Crystal	Symmetry	Theory	Result	measured
trigonal Cs3Bi2Br9 (cesium bismuth bromide)	P-3m1, trigonal	revPBE	E_form -1.27 eV per atom	-
orthorhombic Be4Si2O7(OH)2	Cmc2_1, orthorhombic	B3LYP	cell volume per atom 9.2 Å³ per atom	volume 8.94 Å³/atom (diffraction)